First-principles data

With HSE06@PBE, we obtain for orthorhombic BiSeCl (Pnma) a calculated bandgap of 2.3 eV.

With HSE06@PBE, we obtain for a (10-11) slab of rhombohedral Li₆TeO₆ (R-3) (slab thickness = 10.0 Å) a calculated bandgap of 4.4 eV.

Calculations on a (001) slab of monoclinic NbNiO₄ (P2/c) (slab thickness = 9.9 Å) with hybrid DFT (HSE06) yield a calculated bandgap of 1.9 eV.

With PBE+D3(BJ), we obtain for an atomically thin sheet of monoclinic VMo₂TiTe₈ (Pm) (thickness of 2 layers) a calculated bandgap of 0.0 eV.

In experiments on Cs2O (R-3m), the band gap is 2.0 eV (n-type). Calculations on a (11-20) slab of anti-CdCl2-type Cs₂O (slab thickness = 6.2 Å) with BLYP yield a calculated bandgap of 0.8 eV.

With DFT-LDA, we obtain for a sheet of Ti2SSe3 a calculated bandgap of 0.0 eV.

With hybrid DFT (HSE06), we obtain for an atomically thin sheet of trigonal HfSSe (P3m1) (number of layers: 1) a calculated bandgap of 1.4 eV.

Calculations on a (010) slab of orthorhombic Zn₂MgSeTe₂ (Imm2) (slab thickness = 8.6 Å) with HSE06@PBE yield a calculated bandgap of 2.3 eV.

Calculations on an atomically thin sheet of Pb₄S₃O with RPBE yield a calculated bandgap of 1.1 eV.

Experimentally, bulk ZnTe (F-43m) has a band gap of 2.26 eV (298 K). Calculations on the (110) surface of ZnTe (F-43m) (6.4 Å film) with SCAN yield a calculated bandgap of 1.7 eV.

As measured, CdZnSe2 (alloy, F-43m) has a band gap of 2.1 eV (experimental value quoted from Adachi's 2009 compilation). Calculations on CdZnSe2 (Pmn21) with hybrid DFT (HSE06) yield a calculated bandgap of 1.7 eV.

Calculations on Sr2PbO4-type SnCd₂O₄ with DFT (PBEsol) yield a calculated bandgap of 0.5 eV.

Experiment gives MgZnO2 (alloy, P63mc) a band gap of 4.5 eV (film). With hybrid DFT (HSE06), we obtain for the (11-20) surface of MgZnO2 (P3m1) (6.5 Å film) a calculated bandgap of 3.9 eV.

Calculations on a (001) slab of anosovite-type Ta₃N₅ (slab thickness = 10.2 Å) with DFT (PBEsol) yield a calculated bandgap of 1.2 eV.

In the lab, bulk Sb2S3 (stibnite, Pnma) shows a band gap of 1.72 eV. Calculations on an atomically thin sheet of monoclinic Sb₂S₃ (C2/m) (number of layers: 1) with HSE06@PBE yield a calculated bandgap of 2.0 eV.

With rev-vdW-DF2, we obtain for an atomically thin sheet of triclinic NbS₂Br₂ (P-1) (number of layers: 1) a calculated bandgap of 1.6 eV.